| crystal | space group | case | lab value | theory | remark | highest Γ-point phonon frequency [cm⁻¹] |
|---|---|---|---|---|---|---|
| β-gallium(II) selenide | - | +1.5% uniaxial strain along [1-100] | unstrained GaSe (hexagonal layered (beta), P63/mmc): highest zone-centre phonon 306.4 cm⁻¹ (single crystal, Raman scattering) | rVV10 | without LO-TO splitting | 286 |
| rhombohedral NiPt | R-3m, rhombohedral | +0.75% biaxial strain in the (10-10) plane | - | EAM (force field) | without LO-TO splitting | 250 |
| trigonal Mg₂EuAs₂ | P-3m1, trigonal | -1.5% biaxial strain in the (0001) plane, other dimensions held | - | DFT-r2SCAN | without LO-TO splitting | 289 |
| cubic RhPt₃ | Pm-3m, cubic | - | - | SevenNet-0 (machine-learned potential) | without LO-TO splitting | 132 |
| orthorhombic AlNb₂C₂ | Immm, orthorhombic | on the lattice of ZrNb2C2 | - | MACE-MPA-0 (machine-learned potential) | without LO-TO splitting | 446 |
| hexagonal Ag₅In | P-62m, hexagonal | - | - | AM05 | without LO-TO splitting | 185 |
| orthorhombic Ba₂CuO₃ | Immm, orthorhombic | +1.5% biaxial strain in the (001) plane, other dimensions held | - | DFT-r2SCAN | without LO-TO splitting | 464 |
| half-Heusler MgPtSb | - | - | - | WC | without LO-TO splitting | 245 |
| ZrCoPtZn | F-43m | on the lattice of ZrCoNiZn | - | MACE-MPA-0 (machine-learned potential) | without LO-TO splitting | 251 |
| tetragonal Cs₅AgI₄ | I4/mmm, tetragonal | - | - | DFT-PBEsol | without LO-TO splitting | 71 |
| tetragonal Ag₂Au | I4/mmm, tetragonal | on the lattice of Pd2Au | - | EAM (force field) | without LO-TO splitting | 190 |
| tetragonal Ti₂NbMg | P4/mmm, tetragonal | - | - | PET-OMat-S (machine-learned potential) | without LO-TO splitting | 271 |
| Mg3Sc4Zr | P4/mmm | - | - | PET-OMat-S (machine-learned potential) | without LO-TO splitting | 251 |
| cubic Zr₃TaC | Pm-3m, cubic | on the lattice of Ti3TaC | - | DFT-HSE06 | without LO-TO splitting | 717 |
| tetragonal Ta₂CrIr | P4/mmm, tetragonal | - | - | DFT-PBEsol | without LO-TO splitting | 272 |
| hexagonal zirconium monoxide | - | - | - | DFT-HSE06 | without LO-TO splitting | 536 |
| tetragonal MoTaV₂Ge₂ | P4mm, tetragonal | - | - | PET-OMAD-S (machine-learned potential) | without LO-TO splitting | 323 |
| tetragonal magnesium germanium phosphide (MgGeP₂) | P-4m2, tetragonal | - | - | DFT-PBEsol | without LO-TO splitting | 386 |
| tetragonal Pd₂InAl | P4/mmm, tetragonal | - | - | DFT-HSE06 | without LO-TO splitting | 277 |
| orthorhombic InGa₃AsBi₃ | Amm2, orthorhombic | - | - | DFT-r2SCAN | without LO-TO splitting | 214 |
| monoclinic AgHgInS₃ | Cm, monoclinic | - | - | PET-OMat-S (machine-learned potential) | without LO-TO splitting | 305 |
| tetragonal ZrNi₂As₂ | I4/mmm, tetragonal | - | - | MACE-MPA-0 (machine-learned potential) | doubtful: it relaxed to a cell whose proportions differ from the given one's by over 8%; without LO-TO splitting | 252 |
| rhombohedral PbSnS₂ | R-3m, rhombohedral | - | - | DFT-r2SCAN | without LO-TO splitting | 229 |
| tetragonal TiPt₂In | P4/mmm, tetragonal | - | - | DFT-PBEsol | without LO-TO splitting | 270 |